Computed values

TaGe (space group Fm-3m); GGA-PBEsol; formation energy from the elements: 0.07 eV per atom
tetragonal KCuNbN$_{2}$ (space group P-4m2); GGA-PBE (remark: doubtful: it includes the strain energy of another functional's geometry); formation energy from the elements: -0.26 eV per atom
rhombohedral Cs$_{2}$LiInCl$_{6}$ (space group R-3m); HSE06 hybrid DFT; computed smallest direct gap: 4.906 eV
rhombohedral Mn$_{2}$TiSnO$_{6}$ (space group R3); GGA-PBE; density ρ: 5.400 g/cm^3; ⟨d$_{NN}$⟩: 2.011 Å; unit cell dimension a: 5.310 Å; unit cell dimension c: 14.07 Å; average Ti-site bond length (6 nearest neighbors): 2.013 Å
trigonal ordered ZrS$_{0.75}$Se$_{1.25}$ (space group P3m1), at the lattice parameters of Pt$_{4}$S$_{3}$Se$_{5}$; rev-vdW-DF2; density of states N(E) averaged over approximately E$_{F}$ ± 0.4 eV: 0.162 states/eV per atom
HfNCl (space group R-3m), +2.4% biaxial strain in the (0001) plane, other dimensions held; PBE+D3(BJ); ⟨d$_{NN}$⟩: 2.339 Å; d$_{min}$(Hf–first shell): 2.128 Å; first-shell Hf bond distance (max.): 2.154 Å
trigonal Pb$_{6}$O (space group P-31c); revPBE; computed band gap E$_{g}$: 0.00 eV
hexagonal AgAuSc$_{2}$O$_{4}$ (space group P-6m2); MACE-MPA-0 (machine-learned potential); C$_{44}$: 14.06 GPa
rhombohedral ScInO$_{3}$ (space group R32), +1% (0001) biaxial strain; revPBE; CBM effective mass: 0.36 m_0
rhombohedral Ni$_{3}$Cu$_{3}$Al$_{2}$ (space group R-3m); DFT-LDA; density of states N(E) averaged over approximately E$_{F}$ ± 0.2 eV: 0.502 states/eV per atom
tetragonal HfSnO$_{4}$ (space group P-4m2); GGA-PBE (remark: doubtful: it includes the strain energy of another functional's geometry); formation energy from the elements: -2.49 eV per atom
cubic Ca$_{3}$AsI$_{3}$ (space group Pm-3m); PBE0@PBE; computed band gap E$_{g}$: 2.86 eV
hexagonal perovskite CsMgCl$_{3}$, -0.75% uniaxial strain parallel to [0001]; GGA-PBE; unit cell dimension a: 7.454 Å; unit cell dimension c: 6.212 Å; density ρ: 2.929 g/cm^3; ⟨d$_{NN}$⟩: 2.758 Å; d$_{min}$(Cl–first shell): 2.514 Å; first-shell Cl bond distance (max.): 2.514 Å; vs observed: unstrained CsMgCl3 (hexagonal, CsNiCl3 type, P63/mmc): a = 7.269, c = 6.187 Å (single crystal, X-ray diffraction), density = 3.07 g/cm³ (single crystal, directly measured density)
tetragonal Sr$_{3}$HfTi$_{2}$O$_{9}$ (space group P4/mmm), +4.5% shear, axes [100] and [001]; MACE-MPA-0 (machine-learned potential) (remark: doubtful: the cells may differ in a second way, such as a distortion that only some of them made, so their differences needn't come from the stated change); total energy per atom referenced to zero strain: 6.349 meV atom⁻¹
w-BN (space group P6$_{3}$mc), +3% uniaxial strain parallel to [0001]; r2SCAN meta-GGA; mean atomic volume: 6.1 Å3/atom; vs observed: unstrained BN (F-43m): volume = 5.91 Å³/atom (diffraction)
hexagonal ordered W$_{0.5}$Mo$_{0.5}$PCl (space group P-6m2); PBE+D3(BJ); density of states N(E) averaged over approximately E$_{F}$ ± 0.2 eV: 0.679 states/eV per atom
CuIn (space group Pm-3m); DFT-LDA; density of states N(E) averaged over approximately E$_{F}$ ± 0.2 eV: 0.386 states/eV per atom
tetragonal Pd$_{2}$InSb (space group P4/mmm); GGA-PBEsol; formation energy from the elements: -0.37 eV per atom
orthorhombic ordered Hf$_{0.75}$Zr$_{0.25}$O$_{2}$ (space group Amm2), -1% uniaxial strain parallel to [001]; r2SCAN meta-GGA; unit cell dimension a: 3.576 Å; lattice constant b: 7.149 Å; unit cell dimension c: 10.27 Å; density ρ: 9.547 g/cm^3; ⟨d$_{NN}$⟩: 2.060 Å; d$_{min}$(Zr–first shell): 2.073 Å
orthorhombic ordered W$_{0.5}$Mo$_{0.5}$ (space group Imma); GGA-PBE; mean atomic volume: 16.0 Å3/atom
orthorhombic BaPbZr$_{2}$O$_{6}$ (space group Amm2); HSE06@PBE; computed smallest direct gap: 5.162 eV
β-TiBr$_{3}$ (space group P6$_{3}$/mcm), +3.6% (0001) biaxial strain; PBE+D3(BJ); largest local spin magnetic moment μ$_{spin}$: 0.206 μ_B; total energy per atom referenced to zero strain: 4.701 meV atom⁻¹; mean biaxial stress (tension positive): 0.753 GPa
P-AuBr, +2.4% (001) biaxial strain; DFT-LDA; CBM effective mass: 0.90 m_0
trigonal AgCu$_{2}$Au (space group P3m1), -1.2% (10-10) biaxial strain; GGA-PBEsol; unit cell dimension c: 8.622 Å; density ρ: 12.63 g/cm^3; ⟨d$_{NN}$⟩: 2.563 Å; d$_{min}$(Ag–first shell): 2.662 Å; first-shell Ag bond distance (max.): 2.915 Å